First-principles data

zinc-blende CdS (space group F-43m), +1% biaxial strain in the (111) plane
functional: GGA-PBEsol
volume: 25 Å³ per atom
observed: unstrained CdS (F-43m): volume = 24.81 Å³/atom (diffraction)

HfTa2S4Se2 (space group #164)
functional: HSE
computed band gap: 0.0 eV